Calculated properties

compound & space group & case & theory & remark & result & experimental value \\
\hline
hexagonal gallium nitride (GaN) & P6$_3$/mmc, No. 194 & - & rev-vdW-DF2 & - & mass density 4.397 g cm⁻³; mean nearest-neighbour distance 1.849 Å; cell length a 3.203 Å; unit-cell parameter c 7.117 Å; mean distance d$_{avg}$ of the 3 nearest atoms from the Ga site 1.849 Å & GaN (wurtzite, P63mc): density = 6.15 g/cm³ \\
CuInSe2 & P-4m2 & -1% biaxial strain in the (001) plane & PBEsol+D3 & - & lowest q = 0 optical phonon frequency ν$_{opt}$ (minus sign if imaginary) 46.78 cm^-1 & - \\
cubic LiPd$_2$Sn & Fm$\bar{3}$m, No. 225 & - & MACE-MPA-0 (machine-learned potential) & - & V/N 16.0 A^3/atom & volume = 15.36 Å³/atom (diffraction) \\
La2TiVS6 & Fm-3m & - & SevenNet-l3i5 (machine-learned potential) & - & lowest q = 0 optical phonon frequency ν$_{opt}$ (minus sign if imaginary) -158.1 cm^-1 & - \\
Y2HfTiO7 & Cm & -3% biaxial strain in the (010) plane & LDA+U & - & directional harmonic mean hole mass ⟨1/m$_h$*⟩⁻¹ 1.361 m_0 & - \\
hexagonal titanium dioxide (TiO$_2$) & P6$_2$22, No. 180 & - & revPBE & - & electron band mass 1.20 m_0 & TiO2 (anatase, I41/amd): electron mass = 1 m_e (smallest effective mass, slightly oxygen-deficient) \\
orthorhombic Ba$_2$YTaF$_{12}$ & C222, No. 21 & uniaxial ε_[010] = +2%, ε$_⊥$ = 0 & PBEsol & doubtful: the differences between the cells may be largely numerical noise or rounding & electron band mass 6.91 m_0 & - \\
ScSbSe$_3$ & - & ultrathin sheet & optB86b-vdW & doubtful & VBM depth below vacuum 6.42 eV & - \\